First-principles data

The (11-20) surface of SrPtAs (space group P63/mmc) (6.5 Å film) was studied in revPBE (remark: doubtful), where its average DOS within approximately ±0.4 eV of the Fermi level equals 0.889 states/eV per atom. The (010) surface of Sc3InAlN5 (space group Cm) (8.9 Å film) was studied in DFT (r2SCAN) (remark: doubtful: it includes the strain energy of another functional's geometry), where its surface energy γ equals 1.13 J m-2. Within DFT (PBE), the (11-20) facet of BiRh2SbZr2 (space group R3m, No. 160) (slab thickness = 4.5 Å) is found to have an electron affinity (EA) of 3.74 eV. A sheet of ordered MoS0.5Se1.5 (space group Pmn21, No. 31) (layer count 1) was studied in HSE06@PBE, where its calculated VBM–CBM gap equals 2.12 eV. In experiments on Si (Fd-3m), the volume is 20.02 Å³/atom (diffraction). bct silicon (space group I4/mmm, No. 139) was studied in GFN1-xTB (tight binding), where its volume per atom equals 23.1 Å^3/atom. Within DFT (PBEsol), a neutral missing Co atom (site 1 of 2) in ordered Ta0.5Nb0.5Co3 (space group P-6m2, No. 187) (pure-element reservoirs, 24-atom supercell) is found to have a defect formation enthalpy ΔHf of 2.11 eV. Within PET-OMat-S (machine-learned potential), IrPtSi2 (space group Pmc21, No. 26) is found to have a volume per atom of 14.9 Å^3/atom. Within hybrid DFT (HSE06), GeLa4Li4Si5 (space group Cm, No. 8) is found to have a calculated VBM–CBM gap of 0.00 eV.